First-principles data

* K3AuGe4 (space group Pmmn): DFT (r2SCAN) volume 30.3 Å³ per atom [lab value: volume = 30.13 Å³/atom (diffraction)]